Compound & Space group & System & Method & Result & experimental value \\
\hline
Cs$_{5}$AgO$_{2}$Te & P4/mmm, tetragonal & - & r2SCAN & a 5.969 angstrom; length of lattice vector c 9.908 angstrom; theoretical density 4.384 g/cm³; mean distance to the closest neighbouring atom 2.773 angstrom; Cs–neighbour distance averaged over the 2 closest atoms 2.989 angstrom & - \\
Ca10CuAg & I4/mmm & -2.4% biaxial strain in the (110) plane & r2SCAN & a 5.297 angstrom; length of lattice vector c 29.89 angstrom; theoretical density 2.267 g/cm³; mean distance to the closest neighbouring atom 3.411 angstrom; minimum distance from Ag to its nearest neighbors 3.148 angstrom; first-shell Ag bond distance (max.) 3.148 angstrom & - \\
SbSO & I4/mmm, tetragonal & - & r2SCAN & a 3.825 angstrom; length of lattice vector c 14.33 angstrom; theoretical density 5.380 g/cm³; mean distance to the closest neighbouring atom 2.201 angstrom; Sb–neighbour distance averaged over the 4 closest atoms 2.275 angstrom & - \\
SrCu$_{2}$O$_{2}$ & I4$_{1}$/amd, tetragonal & ε$_{biax}$ = +1% in the (001) plane & r2SCAN & a 5.511 angstrom; length of lattice vector c 9.777 angstrom; theoretical density 5.519 g/cm³; mean distance to the closest neighbouring atom 1.961 angstrom; minimum distance from Cu to its nearest neighbors 1.840 angstrom; first-shell Cu bond distance (max.) 1.840 angstrom & unstrained SrCu2O2 (I41/amd): a = 5.48, c = 9.82 Å, density = 5.51 g/cm³ (single crystal, direct density measurement) \\